DFT results

According to SevenNet-l3i5 (machine-learned potential), D022 titanium trialuminide (biaxially strained by +1.5% in the (001) plane) has an atomic volume of 16 Å^3/atom.
According to GGA-PBE, ordered Sc0.5Al0.5N in P-4m2, #115 has an atomic volume of 13 Å^3/atom.
At the GGA-PBEsol level, ordered Al0.75Ga0.25P in P-43m, #215 shows an atomic volume of 20 Å^3/atom.
According to PET-OMAD-S+D3(BJ) (machine-learned potential), 2H-tin(IV) sulfide (biaxially strained by -0.5% in the (0001) plane) has an atomic volume of 21 Å^3/atom.
According to r²SCAN, zinc-blende Sn0.5Ge0.5 (biaxially strained by +1.6% in the (001) plane) has an atomic volume of 29 Å^3/atom.
At the GGA-PBE level, antifluorite lithium selenide shows an atomic volume of 18 Å^3/atom. Measurements on Li2Se (Fm-3m) find a volume of 18.05 Å³/atom (diffraction).
According to r²SCAN, B11 TiCu (under an applied pressure of 3 GPa) has an atomic volume of 14 Å^3/atom. Experiment gives TiCu (P4/nmm) at ambient pressure a volume of 14.22 Å³/atom (diffraction).
At the GFN1-xTB (tight binding) level, rock-salt silver(I) chloride shows an atomic volume of 22 Å^3/atom. In the lab, it shows a volume of 21.33 Å³/atom (diffraction).
At the r²SCAN level, body-centered cubic rubidium shows an atomic volume of 95 Å^3/atom. Experimentally, it has a volume of 88.14 Å³/atom (77 K, diffraction).
According to PET-OMAD-S (machine-learned potential), NaLi2Sb in Fm-3m, #225 has an atomic volume of 19 Å^3/atom.
According to PET-OMat-S (machine-learned potential), W2Ag in P-3m1, #164 has an atomic volume of 16 Å^3/atom.
At the GGA-PBEsol level, beta-magnesium silicide shows an atomic volume of 21 Å^3/atom. When it is measured, the volume is 21.22 Å³/atom (diffraction).